{"formula": "AsSI", "sg": "Pna21", "xc": "r2SCAN+rVV10", "calculated band gap E_g [eV]": 2.08}
{"formula": "Ba2MgMoO6", "sg": "Fm-3m, cubic", "experiment": "band gap = 2.7 eV (powder, diffuse reflectance)", "xc": "r2SCAN+U", "calculated band gap E_g [eV]": 2.55}
{"formula": "LiC5O4N2H3·H2O", "sg": "P1", "xc": "HSE06+D3", "calculated band gap E_g [eV]": 4.22}
{"formula": "InSeBr", "sg": "Pmn21", "xc": "HSE06", "calculated band gap E_g [eV]": 2.52}
{"formula": "Tc2AlSi", "sg": "Fm-3m", "xc": "PBE", "calculated band gap E_g [eV]": 0.00}
{"formula": "Ba3TaCuAs4", "sg": "Pmc21", "xc": "HSE06", "calculated band gap E_g [eV]": 1.63}
{"formula": "SnTe", "sg": "Cmc2_1, orthorhombic", "experiment": "SnTe (NaCl type, Fm-3m): band gap = 0.18 eV (300 K)", "xc": "HSE06", "calculated band gap E_g [eV]": 0.55}
{"formula": "wurtzite AlN", "experiment": "band gap = 6.2 eV (adamantine, 300 K)", "xc": "G0W0 with spin-orbit coupling", "calculated band gap E_g [eV]": 6.36}